Calculated properties

In experiments on the (10-10) surface of OZn (P63mc), the electron affinity is 4.6 eV ((10-10) face). Within HSE06@PBE, the (101̄0) wurtzite OZn surface (#186) (8.4 Å thick film) is found to have an electron affinity of 4.7 eV.
The (100) surface of GaAl4P5 (Imm2) (3.9 Å film) was studied in revPBE+D3(BJ) (remark: doubtful: it includes the strain energy of another functional's geometry), where its surface energy equals 1.1 J/m2.